DFT results

When TaV2 (Fd-3m) is measured, the shear modulus is 47.8 GPa (10 K, resonant ultrasound spectroscopy) and the Poisson's ratio is 0.375 (300 K, resonant ultrasound spectroscopy). When TaV2 (alloy, Im-3m) is measured, the Young's modulus is 143.8 GPa (295 K, resonant ultrasound spectroscopy). With PBE+D3, we obtain for C15 TaV₂ a rigidity modulus μ of the isotropic aggregate of 40.2 GPa, a tensile modulus (isotropic) of 113 GPa, an isotropic transverse contraction ratio of 0.411, a C11 of 279 GPa, a C12 of 179 GPa and a C13 of 179 GPa.
Calculations on rocksalt LaS [No. 225] with MS2 yield a rigidity modulus μ of the isotropic aggregate of 41.5 GPa, a tensile modulus (isotropic) of 107 GPa, an isotropic transverse contraction ratio of 0.293, a C11 of 210 GPa, a C12 of 24.8 GPa and a C13 of 24.8 GPa.
As measured, LuPd3 (Pm-3m) has a volume of 16.43 Å³/atom (diffraction). Calculations on L12 LuPd₃ with MACE-MPA-0 (a learned potential that was trained on PBE), at its own relaxed structure and not DFT's yield a cell volume per atom of 17.4 A^3/atom.
Calculations on langasite-type Sr₃Ga₃TaSi₂O₁₄ with PBE+D3 yield a formation energy per atom of -2.73 eV/atom.
Experiment gives HfRu (Pm-3m) a formation enthalpy of -183.6 kJ/mol (calorimetry). Calculations on CsCl-type HfRu with vdW-DF-cx yield a formation energy per atom of -0.79 eV/atom.
With revTPSS, we obtain for V2GeC [P63/mmc] a cell volume per atom of 11.6 A^3/atom.
In experiments on BeSe (F-43m), the band gap is 4.3 eV (adamantine, 300 K). Calculations on zincblende BeSe [No. 216] (using the r²SCAN-relaxed structure) with CAM-B3LYP yield a theoretical band gap of 6.43 eV.
In experiments on CoP3 (Im-3), the volume is 14.33 Å³/atom (diffraction). With PBE+U, we obtain for CoP₃ skutterudite a cell volume per atom of 14.4 A^3/atom.